At the BLYP level, CsBrF2 (P63/mmc) shows a hole mass (harmonic mean over directions) of 4.149 m_e, a shear modulus (Hill average) of 2.39 GPa, a Young's modulus (Hill average) of 6.78 GPa, an elastic constant C11 of 17.66 GPa and an elastic constant C12 of 9.76 GPa.
According to DFT (LDA), IrNi6Cu (P4/mmm) has a density of states within about 0.2 eV of the Fermi level of 1.713 states/eV per atom, a spin polarisation near the Fermi level of -15.99 % and a largest spin moment on one atom of 0.333 μB.
At the DFT-PBEsol level, HfTiC (P4/nmm) shows an energy of formation of -0.4 eV/atom.
According to MACE-MPA-0 (machine-learned potential), Co2Cu3Au3 (P2/m) has a volume of 14 Å³/atom.
According to DFT (LDA), V4Pd (Fmmm) (at 12 GPa) has a calculated band gap of 0.0 eV.
At the vdW-DF-cx level, BaLa2Co (R-3m) shows an energy of formation of 0.0 eV/atom.
At the mBEEF level, AuAsSe (P2_1/m) (at 1.5 GPa) shows a calculated band gap of 0.0 eV.
According to DFT-PBEsol, CoAu5In2Bi2 (P3m1) (at 0.5 GPa) (remark: doubtful) has a density of states within about 0.2 eV of the Fermi level of 0.477 states/eV per atom.
According to DFT (r2SCAN), La3Ru2Sn3 (C2/m) has a volume of 26 Å³/atom.
At the MACE-MPA-0 (machine-learned potential) level, Cd3GeO (Pm-3m) shows an energy of formation of -0.2 eV/atom.
At the EAM (force field) level, Pt7Ag (Fm-3m) shows a bulk modulus of 273 GPa.
According to DFT (LDA), NbZn2 (I4/mmm) has an energy of formation of -0.2 eV/atom.
According to r2SCAN+D3(BJ), C5FeO5 (C2/c) (at 4 GPa) has a volume of 12 Å³/atom. When C5FeO5 (C2/c) at ambient pressure is measured, the volume is 16.01 Å³/atom (diffraction).
According to DFT-PBEsol, FePd5Sb (P4/mmm) (-2.25% strain along the [110] axis, no transverse cell relaxation) has a density of states within about 0.4 eV of the Fermi level of 0.527 states/eV per atom, a largest spin moment on one atom of 3.393 μB, an energy relative to the unstrained cell of 7.135 meV/atom and a uniaxial stress, positive in tension of -6.613 GPa.
According to DFT (r2SCAN), Ba2Bi2O7 (Imma) has an energy of formation of -1.9 eV/atom.
According to DFT-PBEsol, SrHfPb2O6 (F-43m) has an onset of strong absorption (10 per μm) of 3.496 eV, a reflectance at 589 nm of 19.40 %, a refractive index at 589 nm of 2.574, an extinction coefficient at 589 nm of 0.000, a refractive index at 193 nm of 2.068 and an extinction coefficient at 193 nm of 1.250.